Simulation summary

GGA-PBEsol gives Ta2PtSi2 (Immm) a density of states N(E) averaged over approximately E_F ± 0.2 eV of 0.307 states/eV per atom, a modulus of rigidity (Hill average) of 116.2 GPa, a Young's modulus E in the Hill approximation of 299.6 GPa, a Voigt-Reuss-Hill Poisson ratio ν_VRH of 0.288, an aggregate compressional wave velocity V_P of 5.364 km/s and an aggregate shear-wave velocity V_S of 2.924 km/s.

GGA-PBEsol gives V5Pt (C2/m) a wavenumber of the lowest-lying optical phonon at the Brillouin zone centre (negative if imaginary) of 145.4 cm⁻¹.

r²SCAN+rVV10 predicts that CrGa (Fd-3m) has a net spin moment of 0.00 μB per atom.

BEEF-vdW gives IrSnSe4 (P2/m) a volume per atom of 23.8 A^3/atom.

MS1 predicts that Cr4GaTe4Se4 (F-43m) (remark: doubtful: the run may have ended in a false, metastable or unconverged electronic or spin state) has a volume per atom of 21.7 A^3/atom.

rev-vdW-DF2 gives PbSi2C2 (R3m) a density of states N(E) averaged over approximately E_F ± 0.2 eV of 0.205 states/eV per atom.

HSE predicts that ordered Zn0.75Hg0.25Se (Fmm2) (chemically ordered, Amm2) has a theoretical band-gap energy of 1.61 eV.

rev-vdW-DF2 gives ordered In0.625Ga0.375Se (P3m1) (+1% [11-20] uniaxial strain) a volume per atom of 28.2 A^3/atom.

PET-MAD-S 1.6 (machine-learned potential) gives Y2Au2ZnHg2 (P-1) (75% unlike-species pairs, P-1 ordering) a bulk modulus of 80 GPa.

r²SCAN+rVV10 predicts that C26H18N4Ni (Cmc21) (at 4.5 gigapascals) has a unit-cell parameter a of 19.90 angstrom, a cell length b of 12.28 angstrom, a lattice parameter c of 6.161 angstrom, a D_calc of 1.964 g/cm³, an avg. NN distance r_NN of 1.167 angstrom and a shortest C–neighbor distance in the first coordination shell of 1.078 angstrom. In experiments on C26H18N4Ni (Cmc21), a = 20.428, b = 12.905, c = 6.973 Å (150 K, diffraction, on the paper's own axes).

GGA-PBEsol gives ordered Sn0.5Ge0.5Se0.5Te0.5 (R3m) (+2% (10-10) biaxial strain, out-of-plane dimension fixed) (remark: doubtful: the gap is so narrow that the bands may be inverted) a direction-averaged hole mass m_h (harmonic mean) of 0.166 mₑ.

DFT-LDA predicts that BaAu (Pnma) (+0.75% [010] uniaxial strain) has a volume per atom of 30.8 A^3/atom. As measured, unstrained BaAu (Pnma) has a volume of 32.83 Å³/atom (diffraction).

GGA-PBEsol gives manganese aluminum boride MAB phase (Cmmm) ((100) in-plane biaxial strain of -1.2%) a maximum distance from Al to its first-shell neighbors of 2.236 angstrom and an out-of-plane strain normal to (100) of 0.723 %.

rSCAN gives ordered HfTe0.25Se0.75 (C2) ((010) in-plane biaxial strain of +0.8%) a theoretical band-gap energy of 0.00 eV.

r²SCAN predicts that HfTaO4 (P4/nmm) (at 15 gigapascals) has a theoretical band-gap energy of 0.00 eV.

HSE12s predicts that MnS2 (manganese disulfide) (P-3m1) ((0001) in-plane biaxial strain of +3.6%) has a theoretical band-gap energy of 0.00 eV. As measured, unstrained MnS2 (Pa-3) has a band gap of 2.0 eV (approximate value quoted from Zhou et al.).